crystal & space group & system & theory & remark & result & expt. \\
\hline
Cs$_2$CdS$_2$ & No. 72 & - & DFT (LDA) & - & average volume per atom 32.6 Å³ per atom & - \\
La4Sc4SeS & C2/m & - & r²SCAN+rVV10 & - & electronic density of states near the Fermi level (within about 0.2 eV) 1.704 states/eV per atom & - \\
ZrMo$_2$SiC$_4$ & No. 156 & +1% biaxial strain in the (10-10) plane & TPSS & - & electronic density of states near the Fermi level (within about 0.2 eV) 0.336 states/eV per atom & - \\
Ga$_2$Al$_2$N$_3$As & No. 156 & at 10 GPa & DFT-r2SCAN & without LO-TO splitting & top zone-centre optical mode 741 cm⁻¹ & - \\
Na$_2$InGaSe$_4$ & No. 82 & at 1.5 GPa & DFT-r2SCAN & - & theoretical E$_g$^dir 2.160 eV & - \\
Au2AgAl & Immm & - & SevenNet-0 (machine-learned potential) & - & average volume per atom 17.2 Å³ per atom & - \\
TiTa$_2$Nb$_5$ & No. 139 & - & r²SCAN+SOC & - & enthalpy of formation 0.02 eV atom⁻¹ & - \\
KLiAl$_2$Si$_2$ & No. 99 & - & mBEEF & - & electronic density of states near the Fermi level (within about 0.2 eV) 0.095 states/eV per atom & - \\
YPdZnGe$_2$ & No. 119 & - & BEEF-vdW & - & enthalpy of formation -0.59 eV atom⁻¹ & - \\
NdTeSe$_2$O & No. 129 & - & DFT-r2SCAN & - & electronic density of states near the Fermi level (within about 0.2 eV) 1.019 states/eV per atom; spin polarization near the Fermi level 85.22 %; maximum local spin moment 2.969 Bohr magnetons & - \\
In$_3$Li & No. 221 & - & HISS+SOC & doubtful: differences from other cells or methods may come from unequal k-meshes, smearings or other settings & electronic density of states near the Fermi level (within about 0.2 eV) 0.385 states/eV per atom; Fermi-surface average of v$_F$ 11.61 10⁵ m/s & - \\
Al4GeO8 & C2/m & - & TASK & - & harmonic mean of the directional hole effective masses 4.687 m_e & - \\
Tl2SeI4 & I4/mmm & - & SCAN & - & theoretical band gap 1.36 eV & - \\
CaPtWO6 & P312 & - & mBJ & - & effective mass of electrons 3.90 m_e & - \\
Y$_3$O$_4$I & No. 123 & - & DFT-PBEsol & - & bulk modulus K 68 GPa & - \\
LuZr$_3$ & No. 25 & - & DFT-r2SCAN & - & theoretical band gap 0.00 eV & - \\
VPd3Se4 & P-43m & - & DFT-r2SCAN & - & average volume per atom 24.9 Å³ per atom & - \\
Sr$_2$Ag$_2$HfSe$_5$ & No. 12 & - & DFT-HSE06 & - & average volume per atom 25.4 Å³ per atom & - \\
NbPtSi & No. 186 & - & r²SCAN+rVV10 & - & enthalpy of formation -0.67 eV atom⁻¹ & - \\
HfSn2C3 & P3m1 & - & DFT-PBEsol & - & bulk modulus K 142 GPa & - \\
SnHgSeTe & No. 187 & - & r²SCAN+rVV10 & - & enthalpy of formation -0.08 eV atom⁻¹ & - \\
rock salt NbC & No. 225 & - & DFT-r2SCAN & doubtful & e-ph coupling constant 1.035; electron MFP at 300 K 3.060 nm & electron–phonon coupling constant 0.7 (NaCl type, by McMillan's formula, derived from measured Tc and Debye temperature) \\
LaCuAu$_2$ & No. 139 & - & PET-OMat-S (machine-learned potential) & - & enthalpy of formation -0.47 eV atom⁻¹ & - \\
Na$_4$AuIBrCl & No. 10 & -1.6% uniaxial strain along [001] & MACE-MPA-0 (machine-learned potential) & - & average volume per atom 28.4 Å³ per atom & - \\
PdCu$_3$ & No. 194 & - & mBEEF & - & average volume per atom 12.3 Å³ per atom & PdCu3 (P4/mmm): volume 12.50 Å³/atom (diffraction) \\
HfTa3Rh4 & Cm & +0.8% biaxial strain in the (001) plane & vdW-DF3-opt2 & - & electronic density of states near the Fermi level (within about 0.2 eV) 0.800 states/eV per atom & - \\
Al$_2$Se$_5$ & No. 12 & -2% uniaxial strain along [010] & r²SCAN+D3(BJ) & - & E$_{strain}$ 3.005 meV per atom; applied uniaxial stress (σ > 0 for tension) -1.954 GPa & - \\
BeZnTeS & No. 6 & - & SevenNet-l3i5+D3(BJ) (machine-learned potential) & - & v$_t$ (polycrystal) 2.408 km s⁻¹; elastic-constant Debye temperature T$_D$ 292.3 K & - \\
Ca$_2$LaTaO$_6$ & No. 12 & - & MACE-MPA-0 (machine-learned potential) & - & average volume per atom 14.6 Å³ per atom & - \\
double perovskite Ba2ScTaO6 & Fm-3m & - & DFT-r2SCAN & - & enthalpy of formation -3.50 eV atom⁻¹ & - \\
Ba$_2$Mg$_3$Ge & No. 166 & - & DFT-HSE06 & - & bulk modulus K 29 GPa & - \\
KAuO$_2$ & No. 63 & +1.5% biaxial strain in the (001) plane, other dimensions held & DFT-r2SCAN & - & mean distance to the closest neighbouring atom 2.185 angstrom; minimum first-shell coordination distance d$_{min}$ of O 2.009 angstrom; distance from oxygen to the furthest atom in its first coordination sphere 2.013 angstrom & - \\